DFT results

| formula | space group | case | theory | remark | result | measured |
|---|---|---|---|---|---|---|
| Sn<sub>2</sub>Si<sub>4</sub>C<sub>5</sub>Ge | No. 156 | - | PET-OMat-S (machine-learned potential) | - | formation enthalpy 0.35 eV/atom | - |
| VTaSe<sub>5</sub> | No. 107 | - | DFT (PBE) | - | ρ 3.923 g/cm3; mean distance to the closest neighbouring atom 2.378 Å; cell parameter a 6.669 Å; unit-cell edge length c 11.93 Å; average nearest-neighbor distance at the 2-coordinate Se site 2.423 Å | - |
| PtIrMoW | No. 25 | - | SCAN | - | formation enthalpy -0.44 eV/atom | - |
| W12TaMo | P-1 | - | DFT (r2SCAN) | - | V/N 16.0 A^3/atom | - |
| Y<sub>2</sub>O<sub>3</sub> | No. 115 | - | PET-OMat-S (machine-learned potential) | - | single-crystal elastic constant C44 44.65 GPa; ν (Hill average) 0.277; v<sub>L</sub> (polycrystal) 6.261 km s⁻¹; aggregate shear-wave velocity V<sub>S</sub> 3.476 km s⁻¹; θ<sub>D</sub> from elastic constants 458.8 K | Y2O3 (Ia-3): Poisson's ratio = 0.307 (single crystal, Brillouin scattering), longitudinal speed of sound = 6.876 km/s (polycrystal, 99.99% dense, ultrasonic pulse-echo); Y2O3 (bixbyite, Ia-3): Debye temperature = 460 K; Y2O3 (cubic, Ia-3): transverse speed of sound = 3.609 km/s (polycrystal, 298 K, resonance) |
| TiSe<sub>2</sub> | - | ultrathin sheet, -3% biaxial strain in its plane | DFT (r2SCAN) | - | DOS within ~0.2 eV of E<sub>F</sub> 0.259 states/eV per atom; E<sub>strain</sub> 21.60 meV atom⁻¹; mean normal membrane stress (tension positive) -2.854 N/m | - |
| 6H-SiC | P63mc | +2% biaxial strain in the (0001) plane | DFT (PBEsol) | - | CBM effective mass 0.44 m₀ | unstrained SiC (6H, P63mc): electron mass = 0.61 m_e |
| NiFe<sub>3</sub>B<sub>2</sub> | No. 63 | +2% biaxial strain in the (001) plane | PET-OMat-S (machine-learned potential) | - | E<sub>strain</sub> 9.005 meV atom⁻¹; mean in-plane normal stress in the tension-positive convention 7.901 GPa | - |
| β-Si3N4 | P63/m | started as P63/m | DFT (PBEsol) | - | total energy with respect to the I-43d structure -84.06 meV atom⁻¹ | - |
| Fe2CoPt5Ni2 | P4mm | -0.5% biaxial strain in the (100) plane | DFT (PBE) | - | unit-cell edge length c 18.45 Å; ρ 15.47 g/cm3; mean distance to the closest neighbouring atom 2.654 Å; shortest center-to-vertex distance in the Pt coordination polyhedron 2.628 Å; longest Pt–neighbour distance in the first coordination sphere 2.723 Å; out-of-plane strain ε<sub>⊥</sub> for the (100) orientation 0.359 % | - |
| ZrAs | No. 225 | +0.5% biaxial strain in the (001) plane | PW91 | - | DOS within ~0.2 eV of E<sub>F</sub> 0.527 states/eV per atom; mean carrier speed at the Fermi energy 7.029 10⁵ m/s | - |
| rutile SnO2 | P42/mnm | at 4.5 GPa | rigid-ion Morse (force field) | - | V/N 11.7 A^3/atom | SnO2 (P42/mnm) at ambient pressure: volume = 11.92 Å³/atom (diffraction) |
| NiCo<sub>2</sub>RuSi<sub>8</sub> | No. 8 | - | SevenNet-0 (machine-learned potential) | doubtful: it relaxed to a cell whose proportions differ from the given one's by over 8% | formation enthalpy -0.45 eV/atom | - |
| ScLiSTe | No. 25 | -3% biaxial strain in the (001) plane | revTPSS | - | V/N 21.6 A^3/atom | - |
| In<sub>3</sub>Au<sub>2</sub>Pd | No. 160 | - | DFT (PBE) | - | formation enthalpy -0.21 eV/atom | - |
| NbHfC<sub>2</sub> | No. 166 | - | DFT (r2SCAN) | - | DOS within ~0.2 eV of E<sub>F</sub> 0.310 states/eV per atom; mean carrier speed at the Fermi energy 6.656 10⁵ m/s | - |
| Zn2GaAl3O8 | R-3m | - | DFT (PBEsol) | - | single-crystal elastic constant C33 385.6 GPa; single-crystal elastic constant C44 83.81 GPa; ν (Hill average) 0.288; v<sub>L</sub> (polycrystal) 8.106 km s⁻¹; aggregate shear-wave velocity V<sub>S</sub> 4.423 km s⁻¹; θ<sub>D</sub> from elastic constants 688.4 K | - |
| Zn<sub>2</sub>Ni<sub>4</sub>K<sub>2</sub>O<sub>7</sub> | No. 136 | - | PBE+U | - | calculated lowest unoccupied minus highest occupied band energy on the Brillouin-zone sampling grid (can exceed the band gap, 0 if smaller than 0.1 eV) 1.71 eV | - |
| Nb<sub>4</sub>N<sub>5</sub> | No. 87 | -4.5% biaxial strain in the (100) plane | revTPSS | - | DOS within ~0.2 eV of E<sub>F</sub> 0.247 states/eV per atom | - |
| CeSrO<sub>3</sub> | No. 156 | -4.5% biaxial strain in the (0001) plane | SevenNet-0 (machine-learned potential) | - | V/N 15.0 A^3/atom | - |
| Al<sub>3</sub>SbP<sub>2</sub> | No. 9 | - | MACE-MPA-0+D3(BJ) (machine-learned potential) | - | V/N 22.6 A^3/atom | - |
| NaHHf<sub>2</sub>O<sub>5</sub> | No. 8 | - | DFT (PBE) | doubtful: it includes the strain energy of another functional's geometry | formation enthalpy -2.73 eV/atom | - |
| YCs<sub>3</sub>Br<sub>6</sub> | No. 225 | - | rSCAN | doubtful | hole effective mass m<sub>h</sub>* harmonically averaged over directions 2.596 m₀ | - |
| AlGa<sub>2</sub>P<sub>3</sub> | No. 119 | - | HSE06@PBE | - | calculated min. direct gap 2.506 eV | - |
| Ni<sub>2</sub>PtSi<sub>6</sub> | No. 139 | at 4.5 GPa | DFT (PBEsol) | - | V/N 13.7 A^3/atom | - |
| MnPbPAs | No. 156 | - | DFT (PBEsol) | - | DOS within ~0.2 eV of E<sub>F</sub> 0.725 states/eV per atom; mean carrier speed at the Fermi energy 3.760 10⁵ m/s | - |
| W<sub>2</sub>S<sub>3</sub>Te | No. 26 | - | PBE+D3(BJ) | - | bulk modulus K 59 GPa | - |
| δ-TiN | - | -3% biaxial strain in the (001) plane | GFN1-xTB (tight binding) | - | E<sub>strain</sub> 20.54 meV atom⁻¹; mean in-plane normal stress in the tension-positive convention -13.08 GPa | - |
| Sn<sub>3</sub>MnCsO<sub>8</sub> | No. 7 | - | PBE+U | - | largest local spin magnetic moment μ<sub>spin</sub> 3.920 Bohr magnetons | - |
| GaRu3C | Pm-3m | - | optB86b-vdW | without LO-TO splitting | top zone-centre optical mode 570 cm^-1 | - |
| PbSrAsI | No. 25 | - | PBE+D3(BJ) | - | V/N 45.3 A^3/atom | - |
| Cd<sub>4</sub>SbB<sub>3</sub>O<sub>10</sub> | No. 8 | - | MACE-MPA-0 (machine-learned potential) | - | bulk modulus K 78 GPa | - |